Calculated properties

Crystal; Symmetry; Case; measured; Functional; Remark; Result
Ga₂MoO₆V; #15; absolute temperature 600 K; -; r2SCAN+U; -; "κ_ph ∥ a 6.6 W/m·K; lattice thermal conductivity κ_l in the b direction 5.5 W/m·K; lattice thermal conductivity along the c axis 6.3 W/m·K"
AlCmO₃; #167; absolute temperature 300 K; -; DFT-r2SCAN; -; "lattice thermal conductivity (k_L) 6.9 W/m·K; κ_L (isotopically pure) 6.9 W/m·K; κ_ph with boundary scattering for 100 nm grains 5.5 W/m·K; thermal diffusivity due to phonons 2.4 mm²/s; isochoric volumetric heat capacity 2.93 MJ/(m³ K); anharmonic linewidth/frequency (heat-capacity-weighted, %) 2.3"
SrPdVO5; P-1; at 300 K; -; DFT-r2SCAN; -; "κ_ph ∥ a 3.5 W/m·K; lattice thermal conductivity κ_l in the b direction 3.6 W/m·K; lattice thermal conductivity along the c axis 5.2 W/m·K"
NaBaP; P-62m; at 600 K; -; r2SCAN+rVV10; -; "κ_ph ∥ a 1.0 W/m·K; lattice thermal conductivity κ_l in the b direction 1.0 W/m·K; lattice thermal conductivity along the c axis 1.4 W/m·K"
Ba₂F₄O₃W; #9; absolute temperature 300 K; -; DFT-r2SCAN; -; "lattice thermal conductivity (k_L) 1.3 W/m·K; κ_L (isotopically pure) 1.3 W/m·K; κ_ph with boundary scattering for 100 nm grains 1.2 W/m·K; thermal diffusivity due to phonons 0.59 mm²/s; isochoric volumetric heat capacity 2.21 MJ/(m³ K); anharmonic linewidth/frequency (heat-capacity-weighted, %) 4.5"
α-iron tetraphosphide; -; absolute temperature 600 K; -; DFT-r2SCAN; -; "κ_ph ∥ a 17 W/m·K; lattice thermal conductivity κ_l in the b direction 14 W/m·K; lattice thermal conductivity along the c axis 16 W/m·K"
N₂SeSr₄; #63; absolute temperature 300 K; -; DFT-r2SCAN; -; "κ_ph ∥ a 1.8 W/m·K; lattice thermal conductivity κ_l in the b direction 0.90 W/m·K; lattice thermal conductivity along the c axis 1.3 W/m·K"
GeSi₇Ti₈; #2; absolute temperature 600 K; -; DFT-r2SCAN; "metallic, and in good metals electrons carry most of the heat; the lattice part leaves out scattering by electrons, so may be too high"; "lattice thermal conductivity (k_L) 7.9 W/m·K; κ_L (isotopically pure) 8.1 W/m·K; κ_ph with boundary scattering for 100 nm grains 5.6 W/m·K; thermal diffusivity due to phonons 3.0 mm²/s; isochoric volumetric heat capacity 2.67 MJ/(m³ K); anharmonic linewidth/frequency (heat-capacity-weighted, %) 0.95"
Al₂BaS₆Sn; #15; absolute temperature 300 K; -; r2SCAN+rVV10; -; "κ_ph ∥ a 1.8 W/m·K; lattice thermal conductivity κ_l in the b direction 1.7 W/m·K; lattice thermal conductivity along the c axis 2.5 W/m·K"
erbium sesquisulfide (Er₂S₃); #62; absolute temperature 600 K; -; DFT-r2SCAN; -; "lattice thermal conductivity (k_L) 1.8 W/m·K; κ_L (isotopically pure) 1.8 W/m·K; κ_ph with boundary scattering for 100 nm grains 1.5 W/m·K; thermal diffusivity due to phonons 0.90 mm²/s; isochoric volumetric heat capacity 1.94 MJ/(m³ K); anharmonic linewidth/frequency (heat-capacity-weighted, %) 4.1"
Mn₂NiO₂₄P₆Ti₃; #146; absolute temperature 600 K; -; r2SCAN+U; -; "κ_ph ∥ a 1.8 W/m·K; lattice thermal conductivity κ_l in the b direction 1.8 W/m·K; lattice thermal conductivity along the c axis 1.5 W/m·K"
chalcopyrite cadmium germanium arsenide; #122; absolute temperature 600 K; -; r2SCAN+rVV10; -; "κ_ph ∥ a 2.9 W/m·K; lattice thermal conductivity κ_l in the b direction 2.9 W/m·K; lattice thermal conductivity along the c axis 3.1 W/m·K"
stannic oxide (SnO₂); #60; absolute temperature 300 K; "SnO2 (P42/mnm): thermal conductivity = 98 W/(m K) (along c, 300 K); SnO2 (rutile, P42/mnm): thermal conductivity = 55 W/(m K) (in the basal plane)"; DFT-r2SCAN; -; "κ_ph ∥ a 19 W/m·K; lattice thermal conductivity κ_l in the b direction 23 W/m·K; lattice thermal conductivity along the c axis 17 W/m·K"
Li3Ga(BO3)2; P-1; at 600 K; -; DFT-r2SCAN; -; "κ_ph ∥ a 3.6 W/m·K; lattice thermal conductivity κ_l in the b direction 2.0 W/m·K; lattice thermal conductivity along the c axis 2.2 W/m·K"
As₂O₆Pb; #162; absolute temperature 300 K; -; DFT-r2SCAN; -; "lattice thermal conductivity (k_L) 8.1 W/m·K; κ_L (isotopically pure) 8.1 W/m·K; κ_ph with boundary scattering for 100 nm grains 6.2 W/m·K; thermal diffusivity due to phonons 3.5 mm²/s; isochoric volumetric heat capacity 2.33 MJ/(m³ K); anharmonic linewidth/frequency (heat-capacity-weighted, %) 1.3"
Cu₂S₂Se₂SiZn; #42; absolute temperature 600 K; -; DFT-r2SCAN; -; "κ_ph ∥ a 2.6 W/m·K; lattice thermal conductivity κ_l in the b direction 2.9 W/m·K; lattice thermal conductivity along the c axis 2.5 W/m·K"